crystal & symmetry & system & theory & remark & result & expt. \\
\hline
Zr7TaSi8 & Cm & - & PET-OMAD-S (machine-learned potential) & without LO-TO splitting & maximum zone-center phonon frequency (no LO-TO splitting) 416 1/cm & - \\
ScTa3B4 & Pmm2 & - & r2SCAN & - & calculated density 11.24 g/cm³; average nearest-neighbor distance ⟨d$_{NN}$⟩ 2.141 angstrom; lattice parameter a 3.139 angstrom; lattice constant b 3.335 angstrom; lattice constant c 8.909 angstrom; avg. NN distance at the Sc site (7 neighbors) 2.514 angstrom & - \\
Cd5SnS5Se & Pm & - & PET-OMat-S (machine-learned potential) & - & average volume per atom 22.0 Å³ per atom & - \\
TaCoGe & P-43m & - & MACE-MPA-0 (machine-learned potential) & - & average volume per atom 16.1 Å³ per atom & - \\
Ge$_2$Si$_3$C$_7$ & Amm2 & under 2 GPa & r2SCAN+rVV10 & - & lattice parameter a 6.435 angstrom; lattice constant b 2.910 angstrom; lattice constant c 16.47 angstrom; calculated density 3.376 g/cm³; average nearest-neighbor distance ⟨d$_{NN}$⟩ 1.616 angstrom; min. Ge–1NN distance 1.776 angstrom & - \\
Bi2Sb4SeTe8 & Cm & +3.6% biaxial strain in the (001) plane, other dimensions held & r2SCAN+D3(BJ) & - & strain energy 22.67 meV atom⁻¹; ⟨σ$_∥$⟩ (tension positive) 2.842 GPa & - \\
CsCrAs$_2$S$_7$ & C2 & - & PBEsol+SOC & not the ground state & net spin moment 0.27 Bohr magnetons per atom & - \\
LaZnGa3 & I-4m2 & - & PET-MAD-S 1.6 (machine-learned potential) & - & formation enthalpy -0.60 eV/atom & - \\
Mn$_5$FePt$_2$Ni$_8$ & P$\bar{1}$ & under biaxial strain of -3% in the (001) plane & SevenNet-l3i5 (machine-learned potential) & - & average volume per atom 11.8 Å³ per atom & - \\
FePtAl & P6$_3$/mmc & - & r2SCAN & - & near-Fermi-level density of states (DOS, window half-width ≈ 0.2 eV) 0.548 states/eV per atom; DOS spin polarization near E$_F$ -48.40 %; maximum site-projected spin moment 3.069 Bohr magnetons & - \\
LuSc3In2F14 & Imm2 & - & HSE06+BSE & doubtful & lowest direct exciton binding energy 1.052 eV & - \\
Fe2P-type Pd$_2$Si & - & under biaxial strain of -2% in the (10$\bar{1}$0) plane & r2SCAN & - & lattice constant c 3.431 angstrom; calculated density 9.579 g/cm³; average nearest-neighbor distance ⟨d$_{NN}$⟩ 2.434 angstrom; min. Si–1NN distance 2.380 angstrom; first-shell Si bond distance (max.) 2.680 angstrom; out-of-plane strain normal to (10$\bar{1}$0) 2.761 % & unstrained Pd2Si (C22 type, P-62m): a = 6.49, c = 3.45 Å; unstrained Pd2Si (hexagonal, large cell, P-62m): density = 9.46 g/cm³ \\
ReTe2Cl12 & P-1 & - & r2SCAN+rVV10 & - & average volume per atom 26.8 Å³ per atom & ReTe2Cl12 (R-3): volume = 28.20 Å³/atom (diffraction) \\
Ba2SrI6 & P-62m & - & r2SCAN & - & single-crystal elastic constant C33 33.10 GPa; single-crystal elastic constant C44 14.80 GPa; Voigt-Reuss-Hill Poisson ratio ν$_{VRH}$ 0.312; polycrystalline longitudinal sound velocity 2.799 km s⁻¹; transverse sound velocity v$_t$ of the polycrystalline aggregate 1.463 km s⁻¹; elastic Debye temperature θ$_D$ 141.3 K & - \\
SrLaO$_4$ & C2/m & C2/m ordering, 64% unlike pairs & r2SCAN & - & calculated density 4.989 g/cm³; average nearest-neighbor distance ⟨d$_{NN}$⟩ 2.011 angstrom; lattice parameter a 14.60 angstrom; lattice constant b 4.088 angstrom; lattice constant c 6.968 angstrom; angle β between the conventional lattice vectors a and c 111.5 degrees & - \\
FeCo$_5$Ga$_2$ & I4/mmm & under uniaxial strain of -1% in the [100] direction & r2SCAN & - & near-Fermi-level density of states (DOS, window half-width ≈ 0.2 eV) 0.519 states/eV per atom; DOS spin polarization near E$_F$ -39.00 %; maximum site-projected spin moment 3.007 Bohr magnetons & - \\
CoCuAl$_4$ & C2/m & - & LDA & - & average volume per atom 13.0 Å³ per atom & - \\
Y3AgPd2Si2Ge & Amm2 & - & PBEsol & - & average volume per atom 18.7 Å³ per atom & - \\
NbW2 & Fd-3m & - & r2SCAN & - & bulk modulus K 258 GPa & - \\
C$_4$H$_5$N$_3$O$_2$ & P1 & under 6 GPa & rVV10 & doubtful & electron band mass 2.14 m_0 & - \\
Ga$_2$Al$_3$NP$_4$ & R3m & - & r2SCAN & - & formation enthalpy -0.62 eV/atom & - \\
Co$_7$Al & Fm$\bar{3}$m & under biaxial strain of +0.8% in the (001) plane & PBEsol & - & net spin moment 1.22 Bohr magnetons per atom & - \\
baddeleyite-type TiO$_2$ & P2$_1$/c & - & HSE06 & - & average volume per atom 9.6 Å³ per atom & volume = 8.68 Å³/atom (diffraction) \\
Y$_2$Mn$_2$Ga$_2$C & C2/m & - & r2SCAN & - & lattice parameter a 11.27 angstrom; lattice constant b 3.836 angstrom; lattice constant c 7.197 angstrom; calculated density 5.817 g/cm³; average nearest-neighbor distance ⟨d$_{NN}$⟩ 2.283 angstrom; angle β between the conventional lattice vectors a and c 126.3 degrees & - \\